Calculated properties

Task: estimate the PET-OMat-S (machine-learned potential) result for the (101) surface of ZnZr2 in I4/mmm (9.5 Å film).
Answer: surface energy γ 1.7 J m-2

Q: What does DFT (PBEsol) give for a V_Nb× center in A15 PtNb₃ (calculated in a cell of 32 atoms)?
A: The density of states within about 0.4 eV of the Fermi energy is 0.987 states/eV per atom.

Q: What does SCAN give for an Au_Ni center (16-fold site) in Ni₅Hf in F-43m (1-in-20 replacement) (remark: doubtful)?
A: The density of states within about 0.4 eV of the Fermi energy is 0.892 states/eV per atom.

Q: What does DFT (PBE) give for the (11-20) CuAl surface in R-3m (t_film = 4.2 Å)?
A: The density of states within about 0.2 eV of the Fermi energy is 0.600 states/eV per atom.

Task: estimate the DFT (PBE) result for a N_O center (site 2 of 3) in Zn₂MgO₃ in Cmc2₁ (doped with 4.17% nitrogen).
Answer: total magnetic moment per cell 1 Bohr magnetons and maximum site-projected spin moment 0.467 Bohr magnetons

Q: What does PET-OMat-S (machine-learned potential) give for a Ga_Ge center in Cu₂CeGe₂ in I4/mmm (1-in-10 replacement)?
A: The substitution energy is 0.2 eV.

Q: What does DFT (LDA) give for SiGe₃N₄O₂ in P1?
A: The electron effective mass m* is 0.39 m₀.

Task: estimate the MACE-MPA-0 (machine-learned potential) result for Mg3ZnO4 in R-3m.
Answer: average volume per atom 10 Å³/atom

Task: estimate the DFT (PBEsol) result for the (010) BaSbBr surface in Fdd2 (t_film = 5.1 Å).
Answer: ⟨dNN⟩ 2.907 angstrom, slab thickness between the outermost nuclei 2.645 angstrom and minimum distance between any two atoms 2.739 angstrom

Experiment gives BeO (P63mc) a volume of 6.90 Å³/atom (diffraction).
Task: estimate the Tersoff (force field) result for wurtzite BeO in P6₃mc.
Answer: average volume per atom 7 Å³/atom

Task: estimate the DFT (PBEsol) result for Ga substituting for Cd in Cd2Al5 in I4/mmm (1 in 10).
Answer: density of states within about 0.4 eV of the Fermi energy 0.388 states/eV per atom

Task: estimate the PBE+D3(BJ) result for a sheet of As2Se3 in R-3m (2 layers).
Answer: ⟨dNN⟩ 2.656 angstrom, thickness between the outermost atoms 15.53 angstrom and average spacing between neighboring layers 9.098 angstrom

Task: estimate the DFT (PBEsol) result for the (11-20) PbSiGe₂ surface in R3m (t_film = 4.2 Å).
Answer: surface energy γ 0.6 J m-2

Q: What does PET-OMAD-S (machine-learned potential) give for the (001) rocksalt HfN surface in Fm-3m (t_film = 4.5 Å)?
A: The surface energy γ is 1.5 J m-2.

Q: What does DFT (PBE) give for the (110) AlWAs surface in I4mm (t_film = 4.6 Å)?
A: The vacuum work function is 4.1 eV.

In experiments on Sb2S3 (Pnma), the band gap is 1.78 eV (direct).
Task: estimate the HSE06@PBE result for Sb₂S₃ in C2/m.
Answer: calculated bandgap energy 1.4 eV